Q: What does DFT-PBEsol give for trigonal Ti₂Ta₄CN₅ (space group P3m1)?
A: The formation energy is -1.22 eV/atom.

Q: What does DFT-r2SCAN give for trigonal VSi₅C₆ (space group P3m1) (remark: without LO-TO splitting)?
A: The highest zone-center phonon frequency is 916 cm-1.

Q: What does DFT-r2SCAN give for hexagonal K₄Na₂PAs (space group P-6m2) (remark: without LO-TO splitting)?
A: The highest zone-center phonon frequency is 173 cm-1.

Task: estimate the DFT-PBEsol result for GaAl2P3 (space group C222).
Answer: volume 20.4 Å³/atom

Task: estimate the DFT-PBEsol result for CsCl-type CoSi (space group Pm-3m) (-0.5% uniaxial strain along [001]) (remark: without LO-TO splitting).
Answer: highest zone-center phonon frequency 283 cm-1
As measured, unstrained CoSi (P213) has a highest zone-centre phonon of 420 cm⁻¹ (single crystal, infrared reflectivity).

Q: What does r2SCAN+rVV10 give for rhombohedral Pb₃Hg₂Se₅ (space group R3m)?
A: The hole mass (harmonic mean over directions) is 0.539 m_e.

Q: What does LDA (VWN) give for tetragonal Co₂HfSi₂ (space group I4/mmm)?
A: The density of states within about 0.2 eV of the Fermi level is 0.524 states/eV per atom.

Q: What does PET-OMat-S (machine-learned potential) give for monoclinic WAs₂ (space group C2/m) (uniaxial strain ∥ [010]: +3%)?
A: The energy relative to the unstrained cell is 6.231 meV/atom and the uniaxial stress, positive in tension is 3.640 GPa.

Q: What does r2SCAN+rVV10 give for trigonal Ge₂In₂STe₄ (space group P-3m1)?
A: The lowest optical phonon at the zone centre (negative if imaginary) is -122.1 cm⁻¹.

Q: What does DFT-HSE06 give for Zr2N2O (space group I4/mmm)?
A: The calculated smallest direct gap is 3.073 eV.

Q: What does r2SCAN+D3(BJ)-ATM give for orthorhombic WPt₂ (space group Immm) (under biaxial strain of +3% in the (001) plane)?
A: The volume is 15.7 Å³/atom.

Task: estimate the DFT-r2SCAN result for MgCa2F6 (space group P-31m) (+3% uniaxial strain along [0001]).
Answer: lattice constant a 5.575 Å, lattice constant c 4.537 Å, density 2.970 g/cm³, mean distance to the nearest neighbour 2.086 Å, shortest distance from F to its first shell of neighbours 2.038 Å and longest distance from F to its first shell of neighbours 2.258 Å

Task: estimate the BEEF-vdW result for trigonal Hg₄Zn₂S₃Se₃ (space group P3m1).
Answer: lowest optical phonon at the zone centre (negative if imaginary) 14.39 cm⁻¹

Q: What does DFT (LDA) give for monoclinic Pb₄Te₂BrCl₃ (space group Cm)?
A: The volume is 30.2 Å³/atom.

Task: estimate the DFT-r2SCAN result for wurtzite InAs (space group P63mc) (+1.6% uniaxial strain along [0001], other dimensions held).
Answer: lowest optical phonon at the zone centre (negative if imaginary) 43.92 cm⁻¹

Task: estimate the DFT-PBEsol result for tetragonal RhSn₂ (space group I4/mcm) (at the lattice parameters of CoSn₂).
Answer: resistivity times mean free path, ρλ (along c) 18.83 10⁻¹⁶ Ω m²